First-principles data

Task: estimate the DFT-PBEsol result for orthorhombic MoW4Nb [No. 38] (remark: doubtful: it relaxed to a cell whose proportions differ from the given one's by over 8%).
Answer: volume per atom 15.9 Å³/atom

Task: estimate the r2SCAN+SOC result for tetragonal GaZrSc2C [No. 123].
Answer: electronic DOS in a window of about ±0.4 eV centered on the Fermi energy 0.379 states/eV per atom

Q: What does DFT-r2SCAN give for ZrNi6Al [P4/mmm]?
A: The volume per atom is 11.9 Å³/atom.

Q: What does DFT-r2SCAN give for hexagonal VTi2C2Si [No. 187]?
A: The enthalpy of formation is -0.86 eV/atom.

Task: estimate the DFT-r2SCAN result for tetragonal Al4N2PAs [No. 121].
Answer: electronic DOS in a window of about ±0.2 eV centered on the Fermi energy 0.122 states/eV per atom

Task: estimate the DFT-r2SCAN result for monoclinic Al2InScN4 [No. 12].
Answer: lowest optical phonon frequency at Γ (imaginary shown as negative) 169.3 cm-1, direction-averaged lattice contribution to the thermal conductivity at 300 K 12.90 W m⁻¹ K⁻¹ and mean κ_lat of the monoisotopic crystal at T = 300 K 12.91 W m⁻¹ K⁻¹

Q: What does DFT-PBEsol give for BeAg2TiSe4 [I-42m] (on the lattice of BeAg2TiS4)?
A: The lowest optical phonon frequency at Γ (imaginary shown as negative) is -52.09 cm-1.

Q: What does optB88-vdW give for rhombohedral Ca2PCl [No. 166] (remark: without LO-TO splitting)?
A: The top zone-centre optical mode is 278 cm-1.

Q: What does DFT-r2SCAN give for rutile SnO2 [No. 136] (+1.5% biaxial strain parallel to (100))?
A: The volume per atom is 12.3 Å³/atom.
As measured, unstrained SnO2 (P42/mnm) has a volume of 11.97 Å³/atom (diffraction).

Q: What does DFT-HSE06 give for cubic Zn4SiGeO8 [No. 216]?
A: The theoretical energy gap is 3.94 eV.

Q: What does PET-OMat-S (machine-learned potential) give for tetragonal NiMoW2 [No. 123] (remark: without LO-TO splitting)?
A: The top zone-centre optical mode is 243 cm-1.

Task: estimate the DFT-r2SCAN result for Mg2Cd5Se2Te5 [R3m].
Answer: CBM effective mass 0.14 m₀

Q: What does DFT-PBEsol give for tetragonal Au3Rb2Cs [No. 123]?
A: The lowest optical phonon frequency at Γ (imaginary shown as negative) is 29.97 cm-1.

Task: estimate the optB88-vdW result for cubic Sc3CdN [No. 221].
Answer: enthalpy of formation -1.11 eV/atom

Q: What does DFT-r2SCAN give for monoclinic Ga2AlK3O6 [No. 12]?
A: The enthalpy of formation is -2.13 eV/atom.

Task: estimate the DFT-PBEsol result for monoclinic InYK2O4 [No. 10].
Answer: VRH shear modulus G 50.57 GPa, modulus of elasticity (Hill average) 127.9 GPa, polycrystalline Poisson's ratio ν (Hill average) 0.264, longitudinal wave velocity of the polycrystalline aggregate 5.753 km/s and polycrystalline shear wave velocity 3.258 km/s